In the lab, InPS4 (I-4) shows a band gap of 3.44 eV. Within rev-vdW-DF2, InPS<sub>4</sub> [No. 82] is found to have a calculated band gap of 2.2 eV.

BaCuB2O5 [C2] was studied in PBE0, where its calculated band gap equals 4.7 eV.

As measured, CsCdAuS2 (orthorhombic) has a band gap of 3.06 eV. CsCdAuS<sub>2</sub> [No. 67] was studied in revPBE, where its calculated band gap equals 2.1 eV.

PbFCl-type barium fluoride chloride was studied in B3LYP, where its calculated band gap equals 7.2 eV.

Within HSEsol, orthorhombic CuFe<sub>2</sub>S<sub>3</sub> is found to have a calculated band gap of 1.8 eV.

Within LC-ωPBE, KV<sub>2</sub>O<sub>4</sub>(IO<sub>3</sub>)<sub>3</sub> [No. 46] (at the r²SCAN equilibrium geometry) is found to have a calculated band gap of 7.9 eV.

Experiment gives Ba2YGaTe5 (Cmc21) a band gap of 1.08 eV (powder, diffuse reflectance). Within DD-r2SCANH, Ba<sub>2</sub>YGaTe<sub>5</sub> [No. 36] (r2SCAN+rVV10 optimized structure) (remark: without spin–orbit coupling, which may invert its bands) is found to have a calculated band gap of 1.3 eV.

KB<sub>3</sub>O<sub>5</sub> (potassium triborate) [No. 14] was studied in MS2, where its calculated band gap equals 5.6 eV.

In the lab, YN (Fm-3m) shows a band gap of 1.5 eV. Within LC-ωPBE, rocksalt yttrium mononitride [No. 225] (at the r²SCAN equilibrium geometry) is found to have a calculated band gap of 5.8 eV.

In the lab, LaAlO3 (R-3c) shows a band gap of 5.6 eV (perovskite). rhombohedral lanthanum aluminum oxide [No. 167] was studied in DFT-LDA, where its calculated band gap equals 3.9 eV.

Within DD-RSH-CAM with spin-orbit coupling, orthorhombic barium orthosilicate (at the r²SCAN equilibrium geometry) is found to have a calculated band gap of 8.2 eV.

Measurements on Rb2Cu2TiS4 (P42/mcm) find a band gap of 2.19 eV (optical absorption). Within HISS, Rb<sub>2</sub>Cu<sub>2</sub>TiS<sub>4</sub> [No. 132] (at the r²SCAN equilibrium geometry) is found to have a calculated band gap of 3.0 eV.

Ga<sub>2</sub>SnGeS<sub>6</sub> [No. 43] (r2SCAN+rVV10 optimized structure) was studied in HSE06 with spin-orbit coupling, where its calculated band gap equals 2.2 eV.

goslarite (ZnSO<sub>4</sub>·7H<sub>2</sub>O) was studied in vdW-DF-cx, where its calculated band gap equals 5.0 eV.

As measured, LiB3O5 (Pna21) has a band gap of 7.75 eV (298 K, direct). LBO (lithium triborate) [No. 33] (at the r²SCAN equilibrium geometry) was studied in B3LYP, where its calculated band gap equals 8.7 eV.

When GeP (C2/m) is measured, the band gap is 0.9 eV. Within HLE17, monoclinic GeP [C2/m] (on the r2SCAN+rVV10 structure) is found to have a calculated band gap of 1.0 eV.

Measurements on ZrSe2 (P-3m1) find a band gap of 1.18 eV. 1T-ZrSe2 [P-3m1] (on the r2SCAN+rVV10 structure) was studied in G₀W₀@HSE06, where its calculated band gap equals 1.4 eV.

Li<sub>3</sub>NiCoMnO<sub>6</sub> [No. 5] was studied in B3LYP, where its calculated band gap equals 3.6 eV.

In experiments on HgIn2Te4 (I-4), the band gap is 0.86 eV (defect chalcopyrite (uncertain), 298 K). defect chalcopyrite HgIn<sub>2</sub>Te<sub>4</sub> was studied in DFT (PBE), where its calculated band gap equals 0.5 eV.

Within G₀W₀@r2SCAN, K<sub>2</sub>AgVS<sub>4</sub> [No. 70] (r2SCAN+rVV10 optimized structure) is found to have a calculated band gap of 2.6 eV.

SrCd2Sb2 [P-3m1] (on the r2SCAN+rVV10 structure) was studied in CAM-B3LYP, where its calculated band gap equals 2.7 eV.

scheelite-type strontium molybdate [No. 88] was studied in B3LYP, where its calculated band gap equals 5.6 eV.

Within B3LYP, K<sub>2</sub>B<sub>4</sub>O<sub>7</sub> (potassium tetraborate) [No. 2] is found to have a calculated band gap of 6.7 eV.

When LiInTe2 (I-42d) is measured, the band gap is 1.46 eV (chalcopyrite). chalcopyrite lithium indium telluride [No. 122] was studied in r2SCANh, where its calculated band gap equals 2.4 eV.